Crystal, Space group, Case, Theory, Remark, Volume [Å³/atom], measured
La2ZrScGe2, Immm, at 4 GPa, PBEsol, -, 23, -
rhombohedral MnCo4Ga3, "R-3m, rhombohedral", -3.6% equibiaxial strain in (0001), SevenNet-0 (machine-learned potential), -, 11, -
hexagonal BaPdIn, "P-6m2, hexagonal", -, HSE06, -, 31, -
tetragonal KLi2BP2, "I4/mmm, tetragonal", -, r2SCANh, -, 20, -
Ba2Ir2CoRhB4, C222, -, vdW-DF-cx, -, 17, -
Zr3S4Te2, P3m1, -, rVV10, -, 26, -
trigonal AlInWO6, "P312, trigonal", +1% equibiaxial strain in (10-10), PET-OMat-S (machine-learned potential), -, 11, -
chalcopyrite MgSiAs2, -, -2% equibiaxial strain in (110), LDA, -, 22, -
monoclinic Fr6H2BrCl3, "Cm, monoclinic", -, PBE0+SOC, -, 44, -
delafossite AgAlO2, "R-3m, rhombohedral", at p = 6 GPa, HSE06, -, 11, AgAlO2 (P63/mmc) at ambient pressure: volume 11.09 Å³/atom (diffraction)
Cd2MnS3, P63mc, -, PET-OMat-S (machine-learned potential), not the ground state, 25, -
Hf3VC4, Pm-3m, -, PET-OMAD-S (machine-learned potential), -, 11, -
Pd5Si, R32, -, PET-OMat-S (machine-learned potential), -, 15, -
rhombohedral Cd2GaBiO6, "R3, rhombohedral", -, MACE-MPA-0 (machine-learned potential), -, 13, -
kotulskite (PdTe), "P63/mmc, hexagonal", -0.5% equibiaxial strain in (0001), PBEsol, -, 21, unstrained PdTe (P63/mmc): volume 21.17 Å³/atom (diffraction)
trigonal SrCa2P2, "P-3m1, trigonal", -, r²SCAN, -, 29, -
Cr3Si-type V3Ge, -, -0.5% uniaxial strain parallel to [001], rVV10, -, 14, unstrained V3Ge (Pm-3n): volume 13.48 Å³/atom (diffraction)
orthorhombic SrSiSn3, "Fmm2, orthorhombic", -, PBEsol, -, 28, -
tetragonal La3FeSb, "P4mm, tetragonal", -, AM05, -, 28, -
monoclinic K3In2I5, "C2/m, monoclinic", -, r²SCAN, -, 44, -
trigonal TlGeSbCl6, "P312, trigonal", -, OFR2, -, 30, -
monoclinic LuNbS4, "P2/c, monoclinic", -, r2SCAN+SOC, -, 21, -
monoclinic EuSrSb2As2, "Pm, monoclinic", -, r²SCAN, -, 28, -
tetragonal BaCaW2O8, "I-4, tetragonal", -, PBEsol, -, 15, -